Calculated properties

At the r²SCAN+rVV10 level, Y4AgZn3 in R-3m, #166 shows a volume of 22.6 Å^3/atom.
At the derived from AMSET without the carriers' screening of phonons (r²SCAN's bands fitted to HSE06's, with spin-orbit coupling), and from the phonons' Boltzmann equation (r²SCAN) level, YSc2N3 in P-3m1, #164 shows a peak p-type ZT at 600 K with the lattice thermal conductivity scaled from 300 K of 0.088.
At the r²SCAN level, Mg2ZnSe2S in Cmc21 shows a calculated Eg of 3.13 eV.
At the r²SCAN level, GaAl2N3 in Cmc21 (temperature: 300) shows a highest principal lattice thermal conductivity (LTC) at 300 K from an r2SCAN phonon BTE calculation of 118.82 W/(m·K), a mean κ_lat at 300 K with no phonon–isotope scattering (r2SCAN phonon BTE) of 115.86 W/(m·K), a Γ_4ph/Γ_total of heat-carrying phonons at 300 K (r2SCAN, BTE) of 1.7 %, a phonon mean free path at which the normalized cumulative κL reaches 0.5 (BTE with r2SCAN, T = 300 K) of 662.0 nm, a lattice contribution to the thermal conductivity along a at 300 K (Boltzmann transport, r2SCAN functional) of 103.86 W/(m·K) and a b-axis κl at T = 300 K obtained by solving the BTE with the r²SCAN functional of 112.66 W/(m·K).
At the r²SCAN+rVV10, for the best-conducting or the mean polarisation level, HgSnS in Cmme, #67 (remark: above a zero of ε1 at 1.25 eV that is too damped to count) shows a first plasmon energy Ep (best-conducting or mean polarisation) of 14.16 eV.
According to Boltzmann equation in the hybrid HSE06, NdZnSbO in P4/nmm, #129 (temperature: 300, grain: 20) has an average κL at 300 K (HSE06, BTE) of 3.31 W/(m·K), a min. principal κL (300 K, BTE, HSE06) of 2.05 W/(m·K), a κL,max/κL,min at 300 K (HSE06, BTE) of 1.93, a phonon ⟨Γ/ω⟩ at 300 K (HSE06, BTE) of 2.50 %, a relative coherence contribution to the lattice thermal conductivity at 300 K (BTE, HSE06) of 4.00 % and an average lattice thermal conductivity at 300 K for a grain size of 20 nm (BTE, HSE06) of 1.82 W/(m·K).
According to r²SCAN, LiLa2NbO6(011) surface in P2_1/c, #14 (remark: perhaps lowered by a distortion) has a surface energy γ of 1.06 J m-2.
At the derived from Eliashberg theory (on r²SCAN's linear response, with PBEsol's spin-orbit correction) level, Nb3Te in Pm-3n, #223 shows a thermodynamic critical magnetic field at 0 K of 39 mT.
At the r²SCAN level, Fe2MnSi(110) surface in F-43m, #216 shows a surface energy γ of 1.83 J m-2.
According to r²SCAN+rVV10, LaIn2Bi in P4/mmm, #123 has a heat of formation of -0.63 eV per atom.
At the r²SCAN+rVV10 level, ZnSbAs in R3m, #160 shows a heat of formation of 0.15 eV per atom.
According to r²SCAN+DMFT at 600 K with no U on the anions, MgTi2O4 in R3m, #160 has a DMFT optical spectral weight below 0.5 eV relative to band theory of 76 %, a visible light transmittance of a 10 nm metal film (DMFT) of 91 %, an α_sol (flat surface, DMFT) of 72.3 %, an optical absorption coefficient α at λ = 5000 nm (DMFT) of 21.8 per μm, a reflectance at a wavelength of 5000 nm from dynamical mean-field theory of 86 % and an Eg from paramagnetic DMFT optics of 0.0 eV.
According to Meep, on r²SCAN, ScHf4N5 in R-3m, #166 has a WGP ER (λ = 365 nm) of 2.2 dB and a wire-grid transmission for the passed polarisation at 365 nm of 61 %.
According to r²SCAN+rVV10, GeTe2(100) surface in I-42d, #122 has a surface energy γ of 0.39 J m-2.
According to r²SCAN, Zr4Os2In5 in P2/m, #10 has a calculated density of 9.30 g/cm^3, a decomposition energy (negative if stable) of 36 meV/atom, an energy of cohesion of 5.06 eV per atom and a DOS at the Fermi level of 0.54 per eV per atom.
According to HSE06 with spin-orbit coupling where it matters, over all directions, ZnGa4As4S in R3m has an electron effective mass m* of 0.09 m_e.
At the r²SCAN level, ZrTi2N4(011) surface in Cmcm, #63 shows a WF of 5.69 eV.
At the r²SCAN level, Cs4RuO5 in C2, #5 shows a highest magnetic moment on any atom of 0.87 μ_B and a μ_0M_s of 0.00 T.
At the r²SCAN level, ZnInAsTe in R3m, #160 shows a λ (r2SCAN, 0.1 holes/atom) of 0.27, a r2SCAN ωln for hole doping of 0.1 per atom of 10.0 meV, a Tc (anisotropic, r2SCAN, 0.1 holes/atom) of 0.0 K and a r2SCAN Tc for p-type doping of 0.1 holes per atom of 0.0 K.
In the lab, Y2BeO4 (Pnma) shows a volume of 12.98 Å³/atom (diffraction). According to GGA-PBEsol, Y2BeO4 in Pnma, #62 has a volume of 12.8 Å^3/atom.
According to HSE, SrZnAsF in P4/nmm, #129 has a minimum direct CB1–CB2 splitting near the CBM (HSE06, up to 5 eV) of 0.55 eV.
At the linear response in r²SCAN level, Sc4Ni2C5 in Pmm2 shows a total EPC strength of 0.26.
According to HSE, Ag2ZnSiSe4 in Pc has a calculated Eg of 2.08 eV.
At the HSE level, Tl2HgSe2 in Pbam, #55 shows a calculated lowest direct bandgap of 1.50 eV.